Simulation summary

Task: estimate the r2SCAN+rVV10 result for CuSeS₃ (P2₁, monoclinic).
Answer: formation energy from the elements 0.04 eV atom⁻¹

Task: estimate the r2SCAN+rVV10 result for FeTa₂Te₆ (C2/m, monoclinic) (spin polarization neglected).
Answer: cell volume per atom 26.0 A^3/atom

Task: estimate the hybrid DFT (HSE06) result for V₂O₅ (P4/nmm, tetragonal).
Answer: calculated smallest valence-to-conduction band separation at the same k-point 2.20 eV
When V2O5 (Pmmn) is measured, the smallest direct gap is 2.3 eV (powder, diffuse reflectance).

Q: What does DFT (r2SCAN) give for Mg₃Hf₅B₈ (P6̄m2, hexagonal)?
A: The shear modulus is 102.7 GPa and the elastic modulus (E) is 247 GPa.

Task: estimate the r2SCAN+rVV10 result for La₂Ni₂Se₅ (Pbam, orthorhombic).
Answer: cell volume per atom 22.8 A^3/atom

Task: estimate the hybrid DFT (HSE06) result for HfTe₃ (P2₁/m, monoclinic).
Answer: calculated energy gap 0.00 eV

Q: What does DFT (r2SCAN) give for LaGa₃O₆ (Pnma, orthorhombic)?
A: The calculated energy gap is 3.83 eV.

Q: What does r2SCAN+U give for Li₂CoO₂ (Ibca, orthorhombic)?
A: The bulk modulus K is 92 GPa.